Simulation summary

KNbO3 [R-3, #148]
functional: GGA-PBEsol
volume: 14.9 Å³ per atom
experiment: KNbO3 (P4mm): volume 12.98 Å³/atom (diffraction)

Mg3VO4 [Pm-3m, #221], neutral vanadium-on-Mg antisite defect, 32-site supercell
functional: r²SCAN
net spin moment of the cell: 3 μB
largest spin moment on one atom: 2.566 μB

Y3AuAl3Si2 [P-62m], (10-10) surface, 17.9 Å film
functional: r²SCAN
surface energy: 1.11 J/m²

LaPt2ZnSi [P4/nmm, #129]
functional: vdW-DF-cx
density of states within about 0.4 eV of the Fermi level: 0.685 states/eV per atom